Simulation summary

Within HSE06, Ba3SrTa2O9 [P-3m1] (-2% biaxial strain in the (0001) plane) is found to have a calculated electronic band gap of 4.95 eV.

Zn₂MgSr [#166] (lattice fixed to that of SrMgCu₂) was studied in PBEsol (remark: without LO-TO splitting), where its top zone-centre optical mode equals 319 cm^-1.

Nd2Ir3Pt [R-3m] was studied in HSE06 (remark: doubtful: it includes the strain energy of another functional's geometry), where its mixing enthalpy with respect to Fd3̄m NdPt₂ and Fd3̄m NdIr₂ equals -375.8 meV per atom.

Within HSE06, scandium dioxide [#12] (uniaxially strained by +1.5% along [100]) is found to have a cell length a of 6.651 Å, a cell length b of 3.347 Å, a unit-cell edge length c of 5.712 Å, a crystal density of 4.039 g/cm³, an average nearest-neighbor distance of 1.879 Å and a min. O–1NN distance of 1.425 Å.

Within PBEsol+U, TiGeO4 [I-4m2] is found to have a calculated minimum direct band gap of 2.893 eV.

Within HSE06, Zn₂BaGe₂ [#139] is found to have a ΔEf of -0.43 eV/atom.

AgCuIn [I4mm] was studied in optB88-vdW, where its calculated electronic band gap equals 0.00 eV.

ZnMg3SeTeS2 [Pmm2] was studied in PBEsol, where its direction-averaged optical dielectric constant equals 5.334 and its zero-frequency electronic refractive index (directional average) equals 2.310.

In4GaN2Sb3 [R3m] was studied in LDA, where its DOS within ~0.2 eV of EF equals 0.205 states/eV per atom.

MnPtCo [#44] was studied in PET-OMat-S (machine-learned potential), where its lowest ω_opt(Γ) (< 0 if imaginary) equals 141.4 cm^-1.

Experiment gives Pd3V (I4/mmm) a volume of 14.34 Å³/atom (diffraction). Within SCAN+rVV10, L12 Pd₃V (remark: not the ground state) is found to have a volume of 14.2 Å³ per atom.

Within HSE06+D3, phosphorus(V) fluoride [#194] is found to have a calculated electronic band gap of 10.02 eV.